Relaxed structures from a DFT study of interstitial Mo in BAs (F-43m)

They can include metastable forms and reference structures, such as a clean host or a free molecule. Learned potentials proposed many of the starting structures, and made any amorphous part.

A periodic cell (As27B27Mo, charge -2, net moment 2 μB), relaxed in DD-RSH-CAM with forces of up to 0.13 eV/Å left:
55
Lattice="-7.1767 0 7.1767 0 7.1767 7.1767 -7.1767 7.1767 0" pbc="T T T"
B -2.385 2.384 0.022
B -4.791 4.789 0.021
B -7.177 7.175 0.002
B -2.378 0.017 2.389
B -4.785 2.389 2.398
B -0.013 2.38 2.391
B -7.165 4.793 2.391
B -2.392 4.784 2.398
B -4.799 7.155 2.389
As -3.588 3.587 3.589
As -5.989 5.984 3.588
As -8.365 8.366 3.588
B -4.789 0.013 4.796
B -7.169 2.389 4.796
B -4.786 4.786 4.793
B -7.177 7.175 4.795
B -2.387 7.16 4.795
B -9.567 9.564 4.793
B -7.185 11.961 4.796
B -9.522 4.849 4.892
B -4.825 9.5 4.893
As -5.987 3.586 5.984
As -8.363 5.986 5.983
As -3.588 5.986 5.983
As -10.765 8.364 5.984
As -5.99 8.366 5.981
As -8.366 10.763 5.984
B -4.793 2.382 7.163
B -7.176 4.791 7.19
B -2.385 4.79 7.163
B -9.557 7.174 7.187
B -4.797 7.176 7.186
B -7.176 9.559 7.19
As -10.765 10.762 8.258
As -8.365 3.585 8.365
As -10.766 5.984 8.362
As -5.98 5.974 8.367
As -13.153 8.375 8.37
As -8.372 8.376 8.368
As -3.586 8.365 8.362
As -5.988 10.765 8.365
As -8.378 13.151 8.369
B -4.824 4.842 9.527
B -9.537 9.504 9.523
B -7.176 7.175 9.564
As -10.773 8.259 10.746
As -13.259 10.757 10.748
As -10.757 13.267 10.748
As -8.367 5.981 10.768
As -5.985 8.37 10.768
Mo -10.764 10.764 10.761
As -8.272 10.772 10.751
As -8.382 8.38 13.146
As -13.148 13.146 13.146
As -10.764 10.762 13.27

A periodic cell (As27B27Mo, charge +3, net moment 1 μB), relaxed in DD-RSH-CAM with forces of up to 0.11 eV/Å left:
55
Lattice="-7.1767 0 7.1767 0 7.1767 7.1767 -7.1767 7.1767 0" pbc="T T T"
B -0.012 0.011 0.019
B -2.382 2.383 0.023
B -4.819 4.815 0.023
B -2.375 0.036 2.375
B -4.794 2.406 2.409
B -0.042 2.372 2.374
B -7.159 4.826 2.374
B -2.407 4.792 2.409
B -4.826 7.162 2.375
As -3.6 3.599 3.599
As -5.989 5.988 3.608
As -8.388 8.387 3.608
B -4.821 0.033 4.83
B -7.165 2.378 4.831
B -2.41 2.409 4.795
B -4.79 4.789 4.795
B -0.035 4.82 4.831
B -9.488 4.879 4.791
B -7.189 7.187 4.774
B -2.379 7.164 4.83
B -4.89 9.495 4.791
As -5.988 3.603 5.99
As -3.603 5.985 5.99
As -10.774 8.389 5.99
As -8.389 10.772 5.99
As -8.346 6.031 6.067
As -6.031 8.343 6.068
B -4.83 2.371 7.156
B -7.173 4.772 7.204
B -2.371 4.827 7.156
B -9.604 7.204 7.204
B -4.773 7.171 7.204
B -7.205 9.602 7.204
As -10.777 10.775 8.183
As -8.39 3.605 8.39
As -10.773 5.984 8.391
As -6.003 6.006 8.399
As -13.175 8.379 8.378
As -8.374 8.368 8.399
As -3.604 8.391 8.391
As -5.987 10.77 8.39
As -8.379 13.172 8.378
B -4.787 4.766 9.5
B -9.592 9.605 9.5
B -7.189 7.187 9.611
As -8.391 5.984 10.782
As -10.83 8.212 10.82
As -5.987 8.39 10.782
As -13.341 10.727 10.817
Mo -10.778 10.774 10.767
As -8.212 10.825 10.817
As -10.724 13.339 10.821
As -8.38 8.377 13.173
As -13.174 13.174 13.173
As -10.777 10.776 13.303

A periodic cell (As27B27Mo, charge +2, net moment 2 μB), relaxed in DD-RSH-CAM with forces of up to 0.11 eV/Å left:
55
Lattice="-7.1767 0 7.1767 0 7.1767 7.1767 -7.1767 7.1767 0" pbc="T T T"
B -2.37 2.37 0.024
B -4.806 4.803 0.024
B -7.177 7.174 0.009
B -2.368 0.023 2.372
B -4.781 2.394 2.402
B -0.026 2.365 2.371
B -7.151 4.808 2.371
B -2.395 4.779 2.402
B -4.809 7.15 2.372
As -3.588 3.587 3.589
As -5.978 5.977 3.587
As -8.375 8.373 3.587
B -4.806 0.021 4.818
B -7.155 2.369 4.818
B -2.395 2.393 4.787
B -9.496 4.85 4.815
B -4.782 4.78 4.787
B -0.022 4.804 4.818
B -7.176 7.175 4.771
B -2.37 7.153 4.818
B -4.856 9.502 4.812
As -5.98 3.588 5.978
As -8.339 6.012 6.021
As -3.59 5.977 5.977
As -6.013 8.338 6.02
As -10.763 8.373 5.977
As -8.373 10.761 5.978
B -4.813 2.363 7.146
B -2.364 4.81 7.146
B -7.169 4.767 7.19
B -9.585 7.182 7.189
B -4.768 7.168 7.189
B -7.183 9.583 7.189
As -10.765 10.762 8.188
As -8.375 3.589 8.375
As -10.763 5.975 8.375
As -5.994 5.996 8.37
As -13.16 8.369 8.367
As -8.358 8.354 8.37
As -3.59 8.375 8.375
As -5.978 10.761 8.375
As -8.371 13.157 8.367
B -4.795 4.78 9.492
B -9.561 9.566 9.492
B -7.176 7.175 9.597
Mo -10.766 10.763 10.74
As -8.376 5.975 10.766
As -10.794 8.219 10.791
As -5.977 8.375 10.766
As -13.31 10.735 10.788
As -8.221 10.793 10.79
As -10.733 13.308 10.794
As -8.371 8.37 13.16
As -13.159 13.157 13.16
As -10.764 10.764 13.289

A periodic cell (As27B27Mo, charge +2), relaxed in DD-RSH-CAM with forces of up to 0.14 eV/Å left:
55
Lattice="-7.1767 0 7.1767 0 7.1767 7.1767 -7.1767 7.1767 0" pbc="T T T"
B -2.374 2.375 0.003
B -4.802 4.798 0.003
B -2.352 0.024 2.361
B -0.03 2.349 2.361
B -4.779 2.395 2.398
B -7.148 4.823 2.362
B -2.397 4.778 2.397
B -4.825 7.148 2.36
As -3.588 3.587 3.589
As -5.985 5.984 3.594
As -8.369 8.366 3.594
B -4.796 0.016 4.797
B -7.158 2.378 4.799
B -2.394 2.393 4.785
B -4.782 4.78 4.785
B -0.019 4.795 4.799
B -9.449 4.898 4.787
B -7.176 7.176 4.787
B -2.38 7.156 4.797
B -4.903 9.452 4.782
As -5.983 3.59 5.976
As -3.591 5.981 5.975
As -10.762 8.369 5.975
As -8.37 10.76 5.976
As -8.332 6.017 6.086
As -6.018 8.336 6.085
B -4.817 2.357 7.134
B -2.36 4.815 7.135
B -7.154 4.761 7.212
B -9.589 7.197 7.21
B -4.763 7.153 7.21
B -7.199 9.589 7.212
As -10.766 10.763 8.159
As -8.377 3.584 8.378
As -10.767 5.973 8.378
As -5.976 5.979 8.405
As -13.166 8.363 8.35
As -8.377 8.371 8.405
As -3.585 8.376 8.379
As -5.976 10.766 8.379
As -8.364 13.163 8.351
B -4.766 4.743 9.497
B -9.593 9.601 9.497
B -7.176 7.175 9.599
Mo -10.764 10.764 10.739
As -8.379 5.972 10.766
As -10.865 8.214 10.814
As -5.974 8.377 10.766
As -13.315 10.672 10.807
As -8.217 10.856 10.81
As -10.663 13.311 10.817
As -8.375 8.373 13.137
As -13.155 13.154 13.137
As -10.762 10.766 13.264
B -7.177 7.175 14.335
